Simulation summary

Formula & Space group & Theory & Result & expt. \\
\hline
tetragonal RaBaW2O8 & I-4, #82 & HSE06 & calculated least direct gap 6.47 eV; density 6.78 g/cm³; energy above competing phases 2 meV/atom & - \\
orthorhombic TlLaF6 & Pmn2_1, #31 & HSE06 & calculated least direct gap 4.98 eV & - \\
AgMgRhBr6 & Fdd2 & HSE06 & calculated least direct gap 2.57 eV & - \\
tetragonal CrSeBr & I4_1md, #109 & PBE & calculated least direct gap 0.97 eV & - \\
monoclinic Na7Li5O6 & C2, #5 & HSE06 & calculated least direct gap 4.28 eV & - \\
tetragonal BiOF & P4mm, #99 & PBE & calculated least direct gap 1.29 eV & BiOF (P4/nmm): band gap 3.64 eV (optical gap) \\
orthorhombic Ca2ScAlO5 & Ima2, #46 & HSE06 & calculated least direct gap 5.19 eV & - \\
rhombohedral K4ZnTe3O12 & R-3m, #166 & HSE06 & calculated least direct gap 2.85 eV & - \\
orthorhombic KAs2Te & Pnma, #62 & HSE06 & calculated least direct gap 1.50 eV & - \\
Ba2H3I & P-3m1 & HSEsol & calculated least direct gap 3.39 eV; density 4.94 g/cm³ & - \\
tetragonal Cs2NaAuF6 & P4/mmm, #123 & HSE06 & calculated least direct gap 1.96 eV & - \\
trigonal MgTiS2Cl2 & P-3m1, #164 & HSEsol & calculated least direct gap 1.22 eV; density 2.66 g/cm³; energy above competing phases 23 meV/atom & - \\
tetragonal CaCdCl2F2 & P4mm, #99 & HSE06 & calculated least direct gap 4.57 eV & - \\
tetragonal Sr4Hf3O10 & I4/mmm, #139 & PBE & calculated least direct gap 3.89 eV & - \\
orthorhombic YAcPdSe3 & Cmcm, #63 & HSE06 & calculated least direct gap 1.32 eV & - \\
orthorhombic BaGa2B2O7 & Cmcm, #63 & HSE06 & calculated least direct gap 6.03 eV; density 4.55 g/cm³; energy above competing phases -7 meV/atom & - \\